Simulation summary

Within r2SCAN+D3(BJ), monoclinic C$_{10}$H$_{10}$Cl$_4$N$_2$Pt (space group C2/m, no. 12) (at 6 GPa) is found to have an atomic volume of 9.6 Å³/atom. As measured, C10H10Cl4N2Pt (C2/m) at ambient pressure has a volume of 11.74 Å³/atom (173 K, diffraction). Co21NiPt2 (space group Immm) (at 3 GPa) was studied in EAM (force field), where its atomic volume equals 11.2 Å³/atom. triclinic C$_3$S$_8$ (space group P$\bar{1}$, no. 2) was studied in r2SCAN+rVV10, where its atomic volume equals 20.3 Å³/atom. In the lab, C3S8 (P-1) shows a volume of 20.98 Å³/atom (diffraction). tetragonal GaZn$_2$Au (space group P4/mmm, no. 123) was studied in PBEsol, where its atomic volume equals 15.6 Å³/atom. Within r²SCAN, tetragonal GaAgS$_2$ (-0.8% biaxial strain in the (110) plane) is found to have an atomic volume of 21.3 Å³/atom. Measurements on unstrained GaAgS2 (I-42d) find a volume of 21.30 Å³/atom (diffraction). Within PBEsol, CoRhBr6 (space group R-3) is found to have an atomic volume of 22.9 Å³/atom. Within PET-OMat-S (machine-learned potential), Sr3In2SnGe (space group Imm2) is found to have an atomic volume of 33.0 Å³/atom. Mg2Hg2ZnS5 (space group R3m) was studied in PBEsol, where its atomic volume equals 23.0 Å³/atom. rhombohedral FeBi$_2$TiO$_6$ (space group R$\bar{3}$, no. 148) was studied in r²SCAN, where its atomic volume equals 12.5 Å³/atom. Within HSE06, tetragonal Al$_4$Ga$_3$PdCa$_2$ (space group P$\bar{4}$m2, no. 115) is found to have an atomic volume of 19.7 Å³/atom. orthorhombic CdCa$_2$Te$_3$ (space group Immm, no. 71) was studied in PET-OMAD-S (machine-learned potential), where its atomic volume equals 29.9 Å³/atom. Within PBEsol+D3(BJ), C10H6Cl2N2S2 (space group P-1) (at 3 GPa) is found to have an atomic volume of 10.2 Å³/atom. Experimentally, C10H6Cl2N2S2 (P-1) at ambient pressure has a volume of 12.72 Å³/atom (153 K, diffraction). Within r²SCAN, cubic BiIrSe (space group P2$_1$3, no. 198) (-0.8% uniaxial strain along [111]) is found to have an atomic volume of 21.3 Å³/atom. Within PBEsol, monoclinic Zn$_2$LuYP$_2$O$_2$ (space group P2/m, no. 10) is found to have an atomic volume of 15.7 Å³/atom. Within rev-vdW-DF2, rhombohedral CrSiTe$_3$ (space group R$\bar{3}$, no. 148) is found to have an atomic volume of 27.4 Å³/atom. tetragonal CSe$_2$ (space group P4$_2$/mnm, no. 136) (at 1 GPa) was studied in LDA, where its atomic volume equals 23.8 Å³/atom. Within MACE-MPA-0 (machine-learned potential), orthorhombic MoPSb (space group Cmc2$_1$, no. 36) (-1.6% biaxial strain in the (100) plane) is found to have an atomic volume of 17.4 Å³/atom. tetragonal TiZrSnBaO$_6$ (space group P4mm, no. 99) was studied in SevenNet-0 (machine-learned potential), where its atomic volume equals 14.6 Å³/atom. cubic PbCsBr$_3$ (space group Pm$\bar{3}$m, no. 221) was studied in PBEsol, where its atomic volume equals 40.4 Å³/atom. In experiments on it, the volume is 40.45 Å³/atom (diffraction). Within MACE-MPA-0 (machine-learned potential), tetragonal Ga$_4$Zn$_2$Rh$_8$MgLi (space group I4/mmm, no. 139) is found to have an atomic volume of 13.9 Å³/atom. Within HISS, cubic CuRhSc$_2$ (space group Fm$\bar{3}$m, no. 225) is found to have an atomic volume of 16.9 Å³/atom. monoclinic Al$_7$P$_6$Sb (space group Cm, no. 8) (at 2 GPa) was studied in MACE-MPA-0 (machine-learned potential), where its atomic volume equals 21.3 Å³/atom. Within rev-vdW-DF2, Bi7SbTe12 (space group Pm) is found to have an atomic volume of 34.5 Å³/atom. Within OFR2, L12 TiPt3 (space group Pm-3m) is found to have an atomic volume of 14.9 Å³/atom. In the lab, it shows a volume of 14.80 Å³/atom (diffraction). Within r²SCAN, rhombohedral PbRbK$_3$P$_2$ (space group R3m, no. 160) is found to have an atomic volume of 39.5 Å³/atom. Within PBEsol, tetragonal AlAuS$_2$ (space group I$\bar{4}$2d, no. 122) is found to have an atomic volume of 20.6 Å³/atom. ZrRuSi4C6 (space group Pmm2) was studied in MACE-MPA-0 (machine-learned potential), where its atomic volume equals 11.5 Å³/atom. Within PET-OMat-S (machine-learned potential), tetragonal Ga$_2$BeTe$_4$ (space group I$\bar{4}$, no. 82) (+2% biaxial strain in the (001) plane) is found to have an atomic volume of 30.1 Å³/atom. Within LDA, NaHF2 (space group R-3m) is found to have an atomic volume of 10.9 Å³/atom. In the lab, it shows a volume of 11.98 Å³/atom (diffraction). Within HSE06+D3, monoclinic C$_{14}$H$_8$S$_2$ (space group P2$_1$/c, no. 14) (at 8 GPa) is found to have an atomic volume of 8.4 Å³/atom. orthorhombic V$_2$ZrC (space group Cmcm, no. 63) (-1.2% biaxial strain in the (010) plane) was studied in PBEsol, where its atomic volume equals 12.3 Å³/atom. Ta3MoSe8 (space group Imm2) was studied in r2SCAN+D3(BJ), where its atomic volume equals 21.8 Å³/atom.